DFT results

Crystal & Symmetry & Case & experiment & Theory & Remark & Result \\
\hline
RhIr$_{3}$ & P6$_{3}$/mmc, #194 & - & - & hybrid DFT (HSE06) & - & computed VBM–CBM gap 0.00 eV \\
Pt2B & Fddd & (010) surface, 8.6 Å film & - & DFT-PBEsol & - & γ$_{surf}$ 1.72 J/m^2 \\
ordered Cd$_{0.6}$Hg$_{0.4}$Se$_{0.6}$S$_{0.4}$ & Cm, #8 & - & - & DFT (r2SCAN) & - & volume per atom 27.8 Å3/atom \\
RhZrMg (010) surface & Pnma, #62 & slab thickness = 9.4 Å & - & DFT-PBEsol & - & work function Φ 3.91 eV \\
UFe2Si2 & I4/mmm & - & - & PET-OMat-S (machine-learned potential) & - & formation energy per atom -0.54 eV per atom \\
MnSn4Te5 & I4 & - & - & r²SCAN+rVV10 & not the ground state & total magnetic moment per atom 0.50 μB per atom \\
CuAg$_{2}$Au$_{5}$ & C2/m, #12 & neutral native Cu interstitial (Cu$_\text{i}$), vs. pure elements, 32 atoms/cell & - & hybrid DFT (HSE06) & doubtful: it includes the strain energy of another functional's geometry & defect formation enthalpy ΔH$_{f}$ 1.96 eV \\
Zn2SiO4 & I-42m & (100) surface, 9.4 Å film & bulk Zn2SiO4 (willemite, R-3): band gap = 5.4 eV & DFT (r2SCAN) & - & computed smallest direct gap 3.169 eV \\
Zn$_{3}$CuHf$_{4}$ & P4/mmm, #123 & neutral Cu-on-Hf antisite (CuHf) (14-fold site), periodic cell with 32 atoms & - & HSEsol & - & DOS within ~0.4 eV of E$_{F}$ 0.504 states/eV per atom \\
SnOsNbLi (110) surface & F$\bar{4}$3m, #216 & slab thickness = 6.7 Å & - & rev-vdW-DF2 & doubtful: it includes the strain energy of another functional's geometry & γ$_{surf}$ 2.00 J/m^2 \\
PdBaGe$_{3}$ & I4mm, #107 & - & - & TM & - & DOS within ~0.2 eV of E$_{F}$ 0.381 states/eV per atom \\
rhombohedral BN & - & - & optical gap = 5.95 eV (3-layer polytype, 8 K, micro-photoluminescence) & hybrid DFT (HSE06) & - & computed maximum bandgap in the neighbourhood of the Fermi energy 5.404 eV; computed occupied-unoccupied gap 5.404 eV \\
K2Ag2GeS4 & Fddd & (001) surface, 20.7 Å film & - & DFT-PBEsol & - & γ$_{surf}$ 0.21 J/m^2 \\
Al$_{6}$NAsSb$_{4}$ & C2, #5 & - & - & DFT (r2SCAN) & - & a 5.783 Å; lattice constant b 17.16 Å; cell parameter along the c axis 5.793 Å \\
Co$_{3}$TaSc$_{2}$ & P4/mmm, #123 & - & - & optPBE-vdW & - & DOS within ~0.4 eV of E$_{F}$ 0.826 states/eV per atom; spin polarisation near the Fermi level 6.34 %; largest atomic spin magnetic moment 0.720 Bohr magnetons \\
Al$_{3}$Pt$_{2}$ & P$\bar{3}$m1, #164 & Sn incorporated on the Al sublattice (SnAl) (11-fold site), sublattice concentration 1/27 & - & DFT (r2SCAN) & - & DOS within ~0.4 eV of E$_{F}$ 0.171 states/eV per atom \\